Calculated properties

LDA gives the N4RuTiZr2(100) surface (P21/m) (thickness t = 10.2 Å) an electron work function of 3.76 eV. HSE06 gives the (110) face of HfZr$_5$Ru$_4$ (P4/mmm) (slab thickness = 6.9 Å) (remark: doubtful: it includes the strain energy of another functional's geometry) an E$_{surf}$ of 2.20 J m⁻². PBEsol gives Ag substituting for Rh (next to 8 Cu and 4 Rh) in Rh3Cu4 (I4/mmm) (16.7% Ag) a density of states within about 0.4 eV of the Fermi energy of 0.780 states/eV per atom. r2SCAN+SOC predicts that neutral interstitial H in Y$_3$PtAuAgIn$_3$ (P3) (periodic cell with 27 atoms) has a density of states within about 0.4 eV of the Fermi energy of 0.346 states/eV per atom. HISS predicts that the neutral Pd vacancy (site 3 of 5) in ZrTiPd$_{14}$ (P4/mmm) (periodic cell with 32 atoms) has a density of states within about 0.4 eV of the Fermi energy of 0.446 states/eV per atom. PBEsol gives Ba4As (R-3m) a density of states within about 0.4 eV of the Fermi energy of 1.367 states/eV per atom. r2SCAN predicts that the (110) face of Y$_4$ZnAl (P4/mmm) (slab thickness = 9.9 Å) has a mean NN distance of 3.069 Å, a z$_{max}$ − z$_{min}$ of the slab's atomic positions of 7.827 Å and a separation of the closest pair of atoms of 3.039 Å. PBEsol predicts that Ta2Ni3 (P4/nmm) has a C33 of 389.4 GPa, a C44 of 101.1 GPa, a Poisson's ratio (Voigt–Reuss–Hill average) of 0.334, a polycrystalline longitudinal elastic wave velocity v$_l$ of 5.107 km/s, a v$_t$ (polycrystal) of 2.549 km/s and a Debye temperature from elastic constants of 359.4 K. r2SCAN+rVV10 predicts that FeGeO$_3$ clinopyroxene (C2/c) has a net magnetization of 0.80 Bohr magnetons per atom. r2SCAN predicts that the (100) face of BaAgSi (Immm) (slab thickness = 8.9 Å) has an E$_{surf}$ of 0.76 J m⁻². revPBE0 predicts that NaTaN2 (I-42d) has a calculated widest DOS gap near the Fermi level E$_F$ of 4.563 eV and a calculated highest occupied to lowest unoccupied eigenvalue gap of 4.563 eV. MACE-MPA-0 (machine-learned potential) predicts that ZnCdHg$_2$Te$_4$ (P$\bar{4}$2m) has an isotropic shear modulus μ (Hill approximation) of 14.49 GPa, an E$_{Hill}$ of 38.40 GPa, a max. Γ phonon freq. (computed cell) of 145.6 cm^-1, an E$_{mix}$ (ref. ZnHg$_3$Te$_4$ and ZnCd$_3$Te$_4$, both P$\bar{4}$3m) of 0.655 meV/atom, a Poisson's ratio (Voigt–Reuss–Hill average) of 0.325 and a polycrystalline longitudinal elastic wave velocity v$_l$ of 2.943 km/s. HSE06 gives a neutral native Ta interstitial in Y$_3$Zr$_3$TaN$_8$ (R$\bar{3}$m) (60-atom cell, μ$_i$ = μ$_i$(pure element)) (remark: doubtful: it includes the strain energy of another functional's geometry) a formation energy E$_f$ of 0.19 eV. PET-OMAD-S+D3(BJ) (machine-learned potential) predicts that Be$_4$Si$_3$CN$_8$ (C2) has a bulk modulus K of 248 GPa. r2SCAN gives the (110) face of Tl$_5$Br$_4$I (I4/mmm) (slab thickness = 13.3 Å) an electron affinity (EA) of 2.63 eV. WC gives the (11-20) surface of ScZrN2 (R-3m) (6.4 Å film) an electron work function of 2.21 eV. PET-OMat-S (machine-learned potential) gives the (010) face of HfAu$_5$ (Cmmm) (slab thickness = 12.0 Å) an E$_{surf}$ of 0.81 J m⁻². HSE06 predicts that the (100) face of HfTa$_2$Ge$_2$ (P4/mbm) (slab thickness = 6.9 Å) (remark: doubtful: it includes the strain energy of another functional's geometry) has an E$_{surf}$ of 2.47 J m⁻². SevenNet-l3i5 (machine-learned potential) gives Ba$_3$Be$_3$As$_2$PH$_3$ (R3) a v$_t$ (polycrystal) of 2.491 km/s and a Debye temperature from elastic constants of 311.7 K. N12-SX gives an atomically thin sheet of InSbSe$_3$ (P3m1) (2L) a calculated smallest direct gap of 1.255 eV. In experiments on bulk InSbSe3 (Pnma), the band gap is 0.92 eV (optical measurement). PBEsol gives Pt2AuZn7 (P3m1) a density of states within about 0.4 eV of the Fermi energy of 0.300 states/eV per atom. N12 gives the (100) surface of Ca4Zn3In (I4/mmm) (5.2 Å film) an electron work function of 2.73 eV. PBEsol gives CdGa2HfO6 (P-3m1) a volume per atom of 11.7 Å³ per atom. PBEsol predicts that Ti$_2$WAl (P4/mmm) has a density of states within about 0.4 eV of the Fermi energy of 0.661 states/eV per atom.